Calculated properties

PBE0 gives NaYbS2 (R-3m) a spin magnetic moment of Yb of 0.97 μB.
r2SCAN+rVV10 predicts that ytterbium vanadium oxide (YbVO4) (I4_1/amd, tetragonal) has a spin magnetic moment of Yb of 0.97 μB.
SCAN predicts that NaYbP2S6 (P-1, triclinic) has a spin magnetic moment of Yb of 0.68 μB.
MS2 predicts that Yb2Ti2O7 (Fd-3m) has a spin magnetic moment of Yb of 0.89 μB. In experiments on it, the ordered moment is 0.95 μB (for Yb, at 0.06 K, by neutron diffraction, on a powder).
PBE+D3 predicts that YbFe2O4 (R-3m) (remark: D3 may have made this false) has a spin magnetic moment of Yb of 0.46 μB, a spin magnetic moment of Fe of 3.31 μB and a spin magnetic moment of O of 0.16 μB.
r2SCAN+D4 gives Ba2YbTaO6 (Fm-3m) a spin magnetic moment of Yb of 0.94 μB.
r2SCAN+rVV10 gives B1 YbAs a spin magnetic moment of Yb of 0.48 μB. When it is measured, the ordered moment is 0.85 μB (rock salt, for Yb, earlier experiment).
r2SCAN+D3 predicts that lithium ytterbium tungsten oxide (LiYbW2O8) (P2/c, monoclinic) has a spin magnetic moment of Yb of 0.94 μB.
optB86b-vdW gives xenotime YbPO4 a spin magnetic moment of Yb of 0.81 μB.
PBE0 predicts that YbAgGe (P-62m) has a spin magnetic moment of Yb of 0.00 μB. In the lab, YbAgGe (P-62m) shows an ordered moment of 1.62 μB (for Yb, neutron diffraction).
rev-vdW-DF2 gives KYbSiS4 (P2_1, monoclinic) a spin magnetic moment of Yb of 0.55 μB.
RPBE gives barium ytterbium copper oxide (BaYb2CuO5) (Pnma, orthorhombic) a spin magnetic moment of Yb of 0.70 μB and a spin magnetic moment of Cu of 0.28 μB.